Computed values

Ca2TaTiO6 (R3) (on the lattice of Ca2TaPbO6) was studied in DFT-r2SCAN, where its calculated E_g equals 0.0 eV.

Within DFT-HSE06, K2Sn4SeS7 (P1) (+3% biaxial strain in the (010) plane) is found to have a longest K–neighbour distance in the first coordination sphere of 4.083 Å.

NaBaHgBi (F-43m, #216) (+0.5% biaxial strain in the (111) plane) was studied in DFT-PBEsol (remark: doubtful), where its hole effective mass m_h* harmonically averaged over directions equals 0.181 mₑ.

Within optPBE-vdW, LaRu2Si (Cmcm, #63) is found to have an average volume per atom of 19 A^3/atom.

YFeGa (P4/nmm) (+1% biaxial strain in the (110) plane) was studied in PET-OMAD-S (machine-learned potential), where its average volume per atom equals 19 A^3/atom.

K2GeBr6 (I4/m, #87) was studied in DFT-PBEsol, where its average volume per atom equals 30 A^3/atom.

V4Cu (Fmmm) (at 12 GPa) was studied in MACE-MPA-0 (machine-learned potential), where its average volume per atom equals 12 A^3/atom.

Mg6Ag2Ga (P-3m1, #164) was studied in SOGGA, where its average volume per atom equals 19 A^3/atom.

Within rigid-ion Morse (force field), SnGe3O8 (C2/m, #12) (+2% uniaxial strain along [100]) is found to have an average volume per atom of 10 A^3/atom.

HfPtO4 (Cmmm, #65) (started as Cmmm) was studied in HSE06+D3, where its density equals 10.51 g/cm³, its average nearest-neighbour interatomic distance equals 2.004 Å, its cell length a equals 6.563 Å, its cell parameter along the b axis equals 6.639 Å, its c-axis lattice parameter equals 3.175 Å and its min. NN distance for Pt equals 1.986 Å.

Within PET-OMat-S (machine-learned potential), FeCoPtNi (P2/m, #10) (+2% biaxial strain in the (100) plane) is found to have a strain energy of 11.01 meV atom⁻¹ and a direction-averaged in-plane stress σ_ip (positive for tension) of 6.796 GPa.

Sr4CaO5 (I4/m, #87) was studied in MACE-MPA-0 (machine-learned potential), where its C44 equals 56.62 GPa, its polycrystalline Poisson's ratio ν (Hill average) equals 0.226, its polycrystalline longitudinal sound velocity equals 5.995 km/s, its transverse elastic wave velocity in the polycrystal equals 3.566 km/s and its elastic-constant Debye temperature T_D equals 458.2 K.

MgSn2I6 (C2/m) was studied in rev-vdW-DF2, where its calculated minimum direct energy gap equals 2.225 eV.

Within DFT-HSE06, Cd2InBiO6 (R3, #146) is found to have a density of 8.057 g/cm³, an average nearest-neighbour interatomic distance of 2.130 Å, a cell length a of 5.630 Å, a c-axis lattice parameter of 14.52 Å and a ⟨d⟩ from the In site to its 6 NNs of 2.183 Å.

Cr2AuSe4 (Fd-3m) was studied in PBEsol+DMFT, where its maximum PM-phase persistent d-shell moment equals 3.201 Bohr magnetons and its largest equal-time local magnetic moment of any d shell equals 3.433 Bohr magnetons.

Within DFT-r2SCAN, beryllium diphosphide (BeP2) (P21/c, #14) (remark: doubtful) is found to have an electron effective mass m* of 0.45 mₑ.

K4Ag3AuZr2S8 (C2, #5) was studied in DFT-r2SCAN (remark: doubtful), where its hole effective mass m_h* harmonically averaged over directions equals 0.793 mₑ.

Within DFT-r2SCAN, YSc2S3 (P-3m1, #164) is found to have a cell length a of 3.762 Å, a c-axis lattice parameter of 9.230 Å, a density of 4.036 g/cm³ and an average nearest-neighbour interatomic distance of 2.641 Å.

NbAg2 (P6/mmm, #191) (on the lattice of NbCu2) was studied in DFT (LDA), where its DOS within ~0.2 eV of E_F equals 0.248 states/eV per atom and its average Fermi velocity equals 7.402 10⁵ m/s.

Mg2GeSiN4 (I-4, #82) was studied in DFT-PBEsol, where its calculated minimum direct energy gap equals 3.501 eV.

BiGaO2S (P4mm, #99) was studied in DFT (LDA) (remark: without LO-TO splitting), where its ω_max(Γ) equals 522 cm-1.

Within MACE-MPA-0 (machine-learned potential), Ag7In (Fmmm) (remark: without LO-TO splitting) is found to have an ω_max(Γ) of 139 cm-1.

CoAgAl6 (R-3) was studied in DFT-PBEsol, where its average volume per atom equals 18 A^3/atom.

SrBi2O6 (P-31m, #162) (+1% uniaxial strain along [11-20]) was studied in DFT (LDA), where its calculated E_g equals 1.2 eV. As measured, unstrained SrBi2O6 (P-31m) has an optical gap of 2.0 eV (diffuse reflectance).

Within DFT-HSE06, CuFeCl3Br (P1, #1) is found to have a magnetic moment per atom of 0.0 μB per atom.

TlI-type tin monosulfide (+1.6% uniaxial strain along [010], other dimensions held) was studied in DFT-HSE06, where its strong-absorption onset (α = 10 μm⁻¹) equals 1.805 eV, its R(589 nm) equals 45.91 %, its real part of the complex refractive index at 589 nm equals 4.945, its k (589 nm) equals 1.109, its real part of the complex refractive index at 193 nm equals 1.421 and its k (193 nm) equals 2.037. Experimentally, unstrained SnS (orthorhombic) has a refractive index of 3.6 (single crystal, infrared, extrapolated to zero wavelength, excluding lattice and free-carrier parts, infrared reflection).

Within DFT-HSE06, Mg4Te3S (Amm2, #38) is found to have an average volume per atom of 32 A^3/atom.

IrCoNi2Al4 (Fmmm) was studied in PET-OMat-S (machine-learned potential), where its formation energy equals -0.7 eV atom⁻¹.

Al2PAs (P4/mmm, #123) was studied in DFT-r2SCAN, where its average volume per atom equals 17 A^3/atom.

Within DFT-r2SCAN, cesium oxide (Cs2O) (Pnma, #62) is found to have a formation energy of -1.1 eV atom⁻¹. In experiments on Cs2O (R-3m), the formation enthalpy is -345.9 kJ/mol, or -1.195 eV/atom (298 K, thermochemical tables).

Ba2TaNbO6 (P4/mmm) was studied in N12, where its average volume per atom equals 13 A^3/atom.

Within DFT (LDA), AlBN2 (P3m1) (-0.75% biaxial strain in the (0001) plane) is found to have a calculated E_g of 4.0 eV.